compound & space group & case & theory & remark & result & lab value \\
\hline
SnSSe & P3m1 & nanosheet, 5 layers & DFT-LDA & - & reciprocal of the direction-averaged inverse hole effective mass 0.467 m₀ & - \\
CdHgTe$_2$ (cadmium mercury telluride) & P3m1 & (11-20) surface, 4.6 Å film & DFT (PBE) & - & IP 5.21 eV & - \\
CsRbCu$_2$O$_4$ (cesium rubidium copper oxide) & Amm2 & - & SevenNet-0 (machine-learned potential) & - & K$_0$ 29 GPa & - \\
AlBN$_2$ & P3m1 & (11-20) surface, 5.7 Å film & PBE0@PBE & - & IP 6.50 eV & - \\
InGaO3 & R3c & - & PBE0@PBE & - & computed largest energy gap near the Fermi level 4.022 eV; computed highest occupied to lowest unoccupied eigenvalue gap 4.022 eV & InGaO3 (β-Ga2O3 type, C2/m): band gap = 3.3 eV (approximate) \\
GeSb$_2$Se$_4$ & R3m & nanosheet, 2 layers & HSE03 & doubtful: the step to a band edge, which was taken from another method's bands, may not hold here & WF 4.78 eV & - \\
cobalt & Fm-3m & - & DFT-LDA & - & density of electronic states g(E) within roughly 0.4 eV on either side of the Fermi level 1.231 states/eV per atom; spin polarisation near the Fermi level -58.74 %; maximum local spin moment 1.654 μ_B & Co (cubic close-packed (fcc), nanocrystalline, Fm-3m): ordered moment = 1.8 μB (film, 21.6 nm, for Co, 300 K, SQUID magnetometry) \\
In$_2$SbBi & - & film, in (11-20) orientation,, about 7 Å thick ({110} on the underlying cubic axes), with As for the outermost Bi & hybrid DFT (HSE06) & - & electron affinity 4.21 eV & - \\
Si3H & P-3m1 & sheet, 2 layers & DFT (r2SCAN) & - & IP 4.78 eV & - \\
GaB$_2$As$_3$ & Imm2 & (1 0 0) surface, 3.6 Å film & PBE0@PBE & - & electron affinity 3.15 eV & - \\
CoNi & P4/mmm & (110) surface, 5.2 Å film & MEAM (force field) & - & surface formation energy 2.00 J m⁻² & - \\
Mo$_4$S$_7$Se & P3m1 & - & PBE+D3(BJ) & - & stiffness matrix element C13 11.02 GPa; stiffness matrix element C33 64.12 GPa; stiffness matrix element C44 21.18 GPa & - \\
Sr-Sn-Pb compound SrSnPb$_2$ & P4/mmm & - & SCAN & doubtful: it includes the strain energy of another functional's geometry & enthalpy of formation -0.46 eV/atom & - \\
GeSi$_3$ & P2/m & (0 0 1) surface, 20.1 Å film, hydrogen-capped & revPBE & - & IP 4.34 eV & - \\
NiAl2O4 & Fd-3m & - & DFT (PBEsol) & doubtful & density of electronic states g(E) within roughly 0.4 eV on either side of the Fermi level 0.422 states/eV per atom; spin polarisation near the Fermi level -99.90 % & - \\
Ge$_3$Si$_3$N$_8$ & Imm2 & In dopant on a Ge site (InGe) (4-fold site), 1 in 6 & DFT (PBE) & doubtful: it includes the strain energy of another functional's geometry & energy of substitution 2.72 eV & - \\